Calculated properties

crystal; space group; system; method; remark; result; expt.
lithium niobite (LiNbO₂); -; +2% uniaxial strain along [11-20]; optPBE-vdW; -; volume 10 Å³/atom; unstrained LiNbO2 (P63/mmc): volume 9.66 Å³/atom (diffraction)
TaV4CN4; P3m1; -; HSE06; -; calculated band gap 0.0 eV; -
rhombohedral Lu4 O9 Sr3; R32, #155; -; r²SCAN; -; hole mass (harmonic mean over directions) 1.065 m_e; -
trigonal Ge2 Se1 Sn1 Te2; P3m1, #156; -; rVV10; -; "elastic constant C13 21.82 GPa; elastic constant C33 36.69 GPa; elastic constant C44 23.09 GPa; Poisson's ratio (Hill average) 0.248"; -
NaKCd2As2; P4mm; -; mTASK; doubtful; hole mass (harmonic mean over directions) 0.436 m_e; -
hexagonal B6 Mg1 Ti2; P6/mmm, #191; -; MS-B86bl; -; formation energy -0.7 eV/atom; -
rhombohedral C1 Hf2 Se1; R-3m, #166; -; PBEsol; -; formation energy -1.2 eV/atom; -
hcp Au; P63/mmc; +0.5% uniaxial strain along [11-20]; HSE06; -; calculated band gap 0.0 eV; unstrained Au (Fm-3m): band gap 0 eV (a metal, no gap)
tetragonal Ba2 Hf1 Se4; I4/mmm, #139; -; PBEsol+D3(BJ); without LO-TO splitting; highest zone-center phonon frequency 260 cm-1; -
triclinic La2 Na1 O1 S5 Ta1; P1, #1; -; PBEsol; -; bulk modulus 46 GPa; -
tetragonal Mo2 V3; I4/mmm, #139; -; r²SCAN; -; "resistivity from phonons at 300 K (in the basal plane) 12.00 μΩ cm; resistivity from phonons at 300 K (along c) 18.44 μΩ cm; electron-phonon coupling constant λ 0.763; electrons' mean free path at 300 K 5.047 nm"; -
Al4PAsSb2; Amm2; -; r²SCAN+D4; -; mean electron effective mass 0.23 m_e; -
triclinic Al1 C2 Cs1 O3 S3; P1, #1; -; HSE06; -; volume 19 Å³/atom; -
MgCuNi2C; P4/mmm; -; PBEsol+DMFT; -; calculated band gap 0.0 eV; -
orthorhombic Cs1 F7 Lu2; Cmmm, #65; -; PBEsol; -; "shear modulus (Hill average) 33.64 GPa; Young's modulus (Hill average) 86.85 GPa; highest zone-centre vibration of the computed cell 494.8 cm⁻¹; Poisson's ratio (Hill average) 0.291; longitudinal speed of sound in a polycrystal 4.317 km/s; transverse speed of sound in a polycrystal 2.345 km/s"; -
FrInO2; I-42d; +2% uniaxial strain along [100], other dimensions held; LDA; -; calculated smallest direct gap 1.530 eV; -